When a (100) slab of MnSiON in No. 29 (outermost layer Mn, subsurface Si) is calculated with r²SCAN, the vacuum work function is 4.83 eV.
We ran r²SCAN with HSE06 band edges on Si incorporated on the Ga sublattice in Ga₃Ru in No. 136 (Wyckoff position 8j (0.35, 0.35, 0.27), chemical potential limit giving the lowest defect formation energy) (remark: further charges may be stable) and found that its defect formation energy at the valence band maximum (q = +1) is -0.10 eV and its defect formation energy at the valence band maximum (q = 0) is 0.69 eV.
When an O vacancy in Ba₃Si₂B₆O₁₆ in No. 2 (2i site at (0.37, 0.95, 0.2), under the growth conditions most favorable for the defect) is calculated with r²SCAN with HSE06 band edges (remark: further charges may be stable), the energy of defect formation with the Fermi level at the gap centre is 1.81 eV.
We ran HSE on a (11-20) slab of K₂PbO₆H₆ in No. 148 (outermost layer a half-occupied layer of H, subsurface O, a half-occupied layer of H and O, from the bulk band edges) and found that its conduction band minimum below the vacuum level is 3.69 eV.
We ran r²SCAN on a defect pair of Nb incorporated on the Hf sublattice and a Hf vacancy in monoclinic HfO₂ in No. 14 (remark: the host may rearrange around Nb_Hf–v_Hf(+1); the host may rearrange around Nb_Hf–v_Hf(0); Nb_Hf–v_Hf can rearrange into a lower defect) and found that its metastable transition level ε(+1/0) measured from the VBM is 1.02 eV.
When a (110) slab of krieselite (Al₂GeO₄F₂) (outermost layer a half-occupied layer of O, subsurface Al, O, O, GeF₂, AlO, AlO, GeF₂, O, O, Al and 2 O) is calculated with r²SCAN, the surface energy σ is 1.29 J m-2.
We ran HSE on a defect pair of C incorporated on the Ga sublattice and Sc incorporated on the Ga sublattice in wurtzite GaN in No. 186 and found that its Eb (positive if bound) for (C_Ga–Sc_Ga)⁺² formed from C_Ga⁺² + Sc_Ga⁰ is 0.64 eV, its Eb (positive if bound) for (C_Ga–Sc_Ga)⁺¹ formed from C_Ga⁺¹ + Sc_Ga⁰ is 0.38 eV and its Eb (positive if bound) for (C_Ga–Sc_Ga)⁰ formed from C_Ga⁺¹ + Sc_Ga⁰ + e⁻ is 0.45 eV.
We ran r²SCAN with HSE06 band edges on Cr incorporated on the Si sublattice in barium tetragermanate-type BaSi₄O₉ in No. 150 (6g (0.15, 0.66, 0.41)) and found that its transition level ε(+2/+1) measured from the VBM is 0.40 eV, its transition level ε(+2/+1) measured down from the CBM is 6.05 eV, its transition level ε(+1/0) measured from the VBM is 1.89 eV, its transition level ε(+1/0) measured down from the CBM is 4.56 eV, its transition level ε(0/-1) measured from the VBM is 3.70 eV and its transition level ε(0/-1) measured down from the CBM is 2.75 eV.
Measurements on V8O15 (P-1) find a volume of 9.90 Å³/atom (diffraction). When V8O15 in P-1 is calculated with r²SCAN, the mean atomic volume is 9.9 Å³ per atom.
We ran r²SCAN with HSE06 band edges on an O vacancy in Sn₆SiO₈ in No. 216 (Wyckoff 16e, fractional coordinates (0.9, 0.9, 0.9), defect formation energy minimized over allowed chemical potentials) (remark: further charges may be stable; The perfect crystal gains by a distortion that a defect or a carrier set off in another calculation, so it is probably unstable at 0 K, and these numbers are for the undistorted form) and found that its defect formation energy at the valence band maximum (q = +2) is -0.55 eV, its defect formation energy at the valence band maximum (q = +1) is 0.13 eV, its defect formation energy at the valence band maximum (q = 0) is 0.92 eV, its defect formation energy at the valence band maximum (q = -1) is 2.86 eV and its defect formation energy at the valence band maximum (q = -2) is 4.79 eV.
When Pu₃Br₇F in No. 8 is calculated with r²SCAN+rVV10, the exfoliation energy normalised by in-plane area is 9.3 meV Å⁻², the energy of exfoliation is 51 meV atom⁻¹, the exfoliation energy for a more favorable stacking order is 10.9 meV Å⁻² and the work function difference ΔΦ between the two faces of the monolayer is 0.23 eV.
We ran r²SCAN with HSE06 band edges on the F self-interstitial in beta-ZrBaF₆ and found that its ZPL energy for electron capture by the 0 charge state is 6.30 eV, its Franck–Condon shift for electron capture at charge 0 is 2.57 eV, its mean phonon energy Eph for capture of an electron by the 0 charge state is 54 meV, its lower limit of the Huang-Rhys parameter for electron capture at q = 0 is 47.4, its classical NMP barrier (e⁻ capture, initial charge state 0) is 1.35 eV and its luminescence band maximum for radiative capture of an electron by the defect with charge 0 is 3.72 eV.